Calculated properties

Compound; Space group; System; experiment; Functional; Remark; Result
Ga3InN4; Cm; -; -; DFT (PBE); doubtful; "average ε_∞ 6.910; isotropically averaged refractive index n(λ → ∞) 2.629"
Li2TaNbO6; R3; -; -; DFT-LDA; -; "average ε_∞ 5.361; isotropically averaged refractive index n(λ → ∞) 2.316; birefringence n_∥ − n_⊥ relative to the optic axis 0.005"
Cd3F2Br2Cl2; Fmmm; +2% uniaxial strain along [010]; -; DFT (PBEsol); -; average ε_∞ 3.138
tetragonal ZrO2; -; -; "electronic permittivity = 4.9 (tetragonal, average over directions); ZrO2 (baddeleyite, P21/c): size of the birefringence = 0.07 (greatest minus least index); ZrO2 (tetragonal, P42/nmc): refractive index = 2.05 (film, visible region, approximate)"; DFT (PBE); -; "average ε_∞ 5.516; isotropically averaged refractive index n(λ → ∞) 2.349; birefringence n_∥ − n_⊥ relative to the optic axis -0.127; lowest Γ-point phonon frequency excluding acoustic modes (imaginary reported as negative) 73.49 cm-1"
rutile TiO2; -; -; electronic permittivity = 7.33 (rutile, low temperature), refractive index = 2.616 (rutile, at 589 nm, lower of two principal indices); DFT (PBEsol); -; "average ε_∞ 7.957; isotropically averaged refractive index n(λ → ∞) 2.821"
MgO; -; +3% equibiaxial strain in (111), other strain components zero; "unstrained MgO (Fm-3m): refractive index = 1.7 (approximate); unstrained MgO (rocksalt, Fm-3m): electronic permittivity = 2.95 (single crystal, 295 K, infrared reflectance)"; DFT (r2SCAN); -; "average ε_∞ 3.051; isotropically averaged refractive index n(λ → ∞) 1.747; birefringence n_∥ − n_⊥ relative to the optic axis -0.013"
wurtzite LiBr; -; -; "LiBr (Fm-3m): electronic permittivity = 3.16; LiBr (cubic, Fm-3m): refractive index = 1.784 (at 589 nm)"; DFT-LDA; -; "average ε_∞ 2.808; isotropically averaged refractive index n(λ → ∞) 1.676; birefringence n_∥ − n_⊥ relative to the optic axis 0.009"
MgZnTe2; P3m1; -; -; PBE+D3(BJ); doubtful; "average ε_∞ 7.155; isotropically averaged refractive index n(λ → ∞) 2.675"
CdHgI4; C2/m; -; -; PBE+D3(BJ); doubtful; "average ε_∞ 6.118; isotropically averaged refractive index n(λ → ∞) 2.474"
Mg2SSe; P-4m2; +1% (001) biaxial strain; -; DFT-LDA; -; "average ε_∞ 4.473; isotropically averaged refractive index n(λ → ∞) 2.115; birefringence n_∥ − n_⊥ relative to the optic axis 0.000"
3C-SiC; -; -; "electronic permittivity = 6.52 (3C, index squared extrapolated to zero photon energy, refractive index extrapolation), refractive index = 2.65 (cubic, at 589 nm); SiC (α (4H or 6H)): size of the birefringence = 0.043 (single crystal, at 589 nm)"; PW91; -; "average ε_∞ 6.965; isotropically averaged refractive index n(λ → ∞) 2.639; birefringence n_∥ − n_⊥ relative to the optic axis 0.000"
Cs2LiBiBr6; Fm-3m; -; -; DFT (PBEsol); -; "average ε_∞ 4.001; isotropically averaged refractive index n(λ → ∞) 2.000; birefringence n_∥ − n_⊥ relative to the optic axis 0.000"